DFT results

Task: estimate the DFT-r2SCAN result for ZrIrCoAl [#216] (biaxial ε∥ = +2.4%, (001) plane).
Answer: softest optical mode frequency at q = 0 (negative if unstable) 152.8 cm⁻¹

Q: What does SevenNet-0 (machine-learned potential) give for ZrGa2Al3 [#115]?
A: The softest optical mode frequency at q = 0 (negative if unstable) is 69.49 cm⁻¹.

Q: What does SevenNet-0+D3(BJ) (machine-learned potential) give for spinel zinc gallate [#227] (uniaxially strained by -1.5% along [110])?
A: The softest optical mode frequency at q = 0 (negative if unstable) is 111.1 cm⁻¹.

Q: What does DFT-PBEsol give for YHf2N3 [#164] (uniaxially strained by +1% along [0001])?
A: The softest optical mode frequency at q = 0 (negative if unstable) is 101.8 cm⁻¹.

Q: What does DFT (LDA) give for tetrafluorosilane [#217] (P = 8 GPa)?
A: The softest optical mode frequency at q = 0 (negative if unstable) is 220.1 cm⁻¹.

Task: estimate the DFT-r2SCAN result for RbGeH2 [#5].
Answer: softest optical mode frequency at q = 0 (negative if unstable) 54.09 cm⁻¹, mean electronic dielectric constant ε∞ 3.277 and zero-frequency electronic refractive index (directional average) 1.810

Q: What does GFN1-xTB (tight binding) give for Ga4PAs2Sb [#25]?
A: The softest optical mode frequency at q = 0 (negative if unstable) is 38.58 cm⁻¹.

Q: What does DFT-r2SCAN give for Rb4RuO4 [#12]?
A: The softest optical mode frequency at q = 0 (negative if unstable) is 74.19 cm⁻¹.

Q: What does DFT-PBEsol give for TaV2MoSe6 [R3] (at 5 GPa)?
A: The softest optical mode frequency at q = 0 (negative if unstable) is 60.49 cm⁻¹.

Task: estimate the SevenNet-0 (machine-learned potential) result for A15 Ti3Hg [#223].
Answer: softest optical mode frequency at q = 0 (negative if unstable) 66.52 cm⁻¹

Task: estimate the DFT-PBEsol result for Sr2ZnBiAs [Cmc21].
Answer: softest optical mode frequency at q = 0 (negative if unstable) 40.29 cm⁻¹

Task: estimate the DFT-PBEsol result for Mg3CdO4 [#47].
Answer: softest optical mode frequency at q = 0 (negative if unstable) 117.8 cm⁻¹, mean electronic dielectric constant ε∞ 3.974 and zero-frequency electronic refractive index (directional average) 1.994

Task: estimate the MACE-MPA-0 (machine-learned potential) result for MgCdHgZnSe4 [Pm].
Answer: softest optical mode frequency at q = 0 (negative if unstable) 27.79 cm⁻¹

Q: What does DFT-PBEsol give for FrCsPb2F6 [Fm-3m]?
A: The softest optical mode frequency at q = 0 (negative if unstable) is -61.36 cm⁻¹.

Q: What does HSE12s give for Ca3MoO6 [R-3]?
A: The softest optical mode frequency at q = 0 (negative if unstable) is 115.1 cm⁻¹.

Task: estimate the DFT-r2SCAN result for ZnCd2Al2S6 [#1] (at the lattice parameters of ZnCd2Al2Se6).
Answer: softest optical mode frequency at q = 0 (negative if unstable) 52.11 cm⁻¹, mean electronic dielectric constant ε∞ 4.650 and zero-frequency electronic refractive index (directional average) 2.156

Task: estimate the DFT-PBEsol result for chalcostibite copper antimony disulfide [#62] (biaxial ε∥ = -0.5%, (001) plane).
Answer: softest optical mode frequency at q = 0 (negative if unstable) 30.56 cm⁻¹, average lattice thermal conductivity at 300 K 3.277 W/(m K) and isotropic average of the lattice thermal conductivity tensor at 300 K in the absence of isotopic disorder 3.289 W/(m K)
Measurements on unstrained CuSbS2 (Pnma) find a thermal conductivity of 1.5 W/(m K) (300 K).

Q: What does DFT-r2SCAN give for In3Ga2P2As3 [#5] (at the lattice parameters of In3Ga2P2Sb3)?
A: The softest optical mode frequency at q = 0 (negative if unstable) is 72.00 cm⁻¹.

Task: estimate the optPBE-vdW result for TiRhPdAg [Pmmm].
Answer: softest optical mode frequency at q = 0 (negative if unstable) 79.39 cm⁻¹

Q: What does DFT-r2SCAN give for Ba2Cu2ZnO2Se2 [#139]?
A: The softest optical mode frequency at q = 0 (negative if unstable) is 28.44 cm⁻¹.

Task: estimate the DFT-r2SCAN result for BaPdCdGa [#160] (uniaxially strained by +1% along [0001]).
Answer: softest optical mode frequency at q = 0 (negative if unstable) 61.26 cm⁻¹

Task: estimate the DFT-r2SCAN result for CrFeCoPb [#216] (at the lattice parameters of CrFeCoGe).
Answer: softest optical mode frequency at q = 0 (negative if unstable) 257.5 cm⁻¹

Q: What does DFT-PBEsol give for InAl2P3 [Imm2] (at 1 GPa)?
A: The softest optical mode frequency at q = 0 (negative if unstable) is 86.96 cm⁻¹, the average lattice thermal conductivity at 300 K is 28.79 W/(m K) and the isotropic average of the lattice thermal conductivity tensor at 300 K in the absence of isotopic disorder is 28.85 W/(m K).

Q: What does DFT-PBEsol give for Ba4HfGe3O12 [P4/mmm]?
A: The softest optical mode frequency at q = 0 (negative if unstable) is 104.4 cm⁻¹, the mean electronic dielectric constant ε∞ is 5.118 and the zero-frequency electronic refractive index (directional average) is 2.262.

Q: What does HSE06+D3(BJ) give for GeBiTe3 [R-3] (on the lattice of SiBiTe3)?
A: The softest optical mode frequency at q = 0 (negative if unstable) is 31.29 cm⁻¹.

Q: What does DFT-r2SCAN give for CaInLiS3 [#12]?
A: The softest optical mode frequency at q = 0 (negative if unstable) is 77.21 cm⁻¹, the mean electronic dielectric constant ε∞ is 5.901 and the zero-frequency electronic refractive index (directional average) is 2.429.

Q: What does DFT-r2SCAN give for Hf3MnO [#221]?
A: The softest optical mode frequency at q = 0 (negative if unstable) is 111.7 cm⁻¹.

Q: What does r²SCAN+rVV10 give for Sn2Ge2Se3Te [#6] (uniaxially strained by +4.5% along [010])?
A: The softest optical mode frequency at q = 0 (negative if unstable) is 26.69 cm⁻¹.

Q: What does PET-MAD-S 1.6 (machine-learned potential) give for Ra2LaMoO6 [#225]?
A: The softest optical mode frequency at q = 0 (negative if unstable) is -25.83 cm⁻¹.

Task: estimate the DFT-r2SCAN result for CaCuF6 [#148] (biaxial ε∥ = +1.6%, (0001) plane).
Answer: softest optical mode frequency at q = 0 (negative if unstable) -375.4 cm⁻¹

Q: What does DFT-PBEsol give for gamma′-TiCo3 (biaxial ε∥ = -1.2%, (111) plane) (remark: doubtful: the cells may be in different spin or electronic states, so their differences needn't come from the stated change)?
A: The softest optical mode frequency at q = 0 (negative if unstable) is 206.8 cm⁻¹.

Q: What does PBEsol+D3(BJ) give for HInS2 [#160]?
A: The softest optical mode frequency at q = 0 (negative if unstable) is 181.2 cm⁻¹.